cubic PbMgLi2 (F-43m, no. 216); r2SCAN; cell volume per atom: 20.2 Å3/atom [measured: PbMgLi2 (Fm-3m): volume = 19.49 Å³/atom (diffraction)]